First-principles data

With r2SCAN, we obtain for CsRb2(BH4)3 (Imm2) a volume per atom of 17.2 Å³/atom.

Calculations on NaPdCd2 intermetallic (Fm-3m) with r2SCAN yield a volume per atom of 18.9 Å³/atom.

Calculations on Si7BC7N (R3m) with r2SCAN yield a volume per atom of 9.9 Å³/atom.

Calculations on Dy2Tl5In (Amm2) with r2SCAN yield a volume per atom of 26.1 Å³/atom.

Calculations on NiRuBeSi (F-43m) with r2SCAN yield a volume per atom of 10.7 Å³/atom.

Calculations on Y2TlGe2 (P4/mbm) with r2SCAN yield a volume per atom of 23.5 Å³/atom.

Calculations on marcasite FeS2 (Pnnm) with r²SCAN+rVV10 yield a volume per atom of 13.4 Å³/atom. In the lab, it shows a volume of 13.61 Å³/atom (diffraction).

Calculations on IrBr3 (R-3) with r²SCAN+rVV10 yield a volume per atom of 26.1 Å³/atom. Measurements on IrBr3 (C2/m) find a volume of 25.96 Å³/atom (diffraction).

With r2SCAN, we obtain for ThGeTe (I4/mmm) a volume per atom of 27.4 Å³/atom.

With r2SCAN, we obtain for Li2In3 intermetallic (P4/mbm) a volume per atom of 21.2 Å³/atom.

Calculations on SrMgSn3 intermetallic (I4mm) with r2SCAN yield a volume per atom of 30.2 Å³/atom.

With PBEsol, we obtain for the yttrium ruthenium phosphide YRuP (P4/nmm) a volume per atom of 17.6 Å³/atom.